DFT results

Q: What does r2SCAN give for ordered SnSe1.25S0.75 (Cm)?
A: The average volume per atom is 25.9 Å³ per atom.

Q: What does r²SCAN+D4 give for In4Se3S (P3m1)?
A: The average volume per atom is 29.0 Å³ per atom.

Task: estimate the GFN1-xTB (tight binding) result for GeSi2 (Imm2) (-0.8% (001) biaxial strain).
Answer: lowest optical phonon frequency at Γ (imaginary shown as negative) 84.92 cm^-1

Q: What does LAK give for Cd5ZnSSe5 (Cm) (-1.2% uniaxial strain along [010])?
A: The electron effective mass is 0.13 m0.

Task: estimate the PBE result for ordered Sc0.75In0.25N (Pm-3m).
Answer: average volume per atom 11.9 Å³ per atom

Q: What does LDA give for ordered Hf0.25Zr0.75S2 (C222) (remark: doubtful: the gap is so narrow that the bands may be crossed or inverted)?
A: The theoretical Eg^dir is 0.043 eV.

Task: estimate the PET-OMat-S (machine-learned potential) result for MgZn2Te3 (P3m1).
Answer: average volume per atom 31.2 Å³ per atom

In experiments on unstrained Cu2FeGeS4 (I-42m), a = 5.335, c = 10.523 Å (295 K, powder XRD). In experiments on unstrained Cu2FeGeS4 (tetragonal, I-42m), the density is 4.25 g/cm³ (experimental density).
Task: estimate the PBE result for stannite-type Cu2FeGeS4 (uniaxially strained by -1.6% along [001]) (remark: not the ground state).
Answer: lattice parameter along the a axis 5.363 Å, unit cell dimension c 10.40 Å, crystal density 4.261 g/cm^3, mean nearest-neighbour distance 2.296 Å, shortest center-to-vertex distance in the Fe coordination polyhedron 2.301 Å and distance from Fe to its farthest first-shell neighbor 2.301 Å